DFT results

| Formula | Space group | Method | Volume [Å³/atom] | observed |
|---|---|---|---|---|
| rock-salt InP | Fm-3m | r2SCAN | 20.7 | InP (F-43m): volume 25.03 Å³/atom (diffraction) |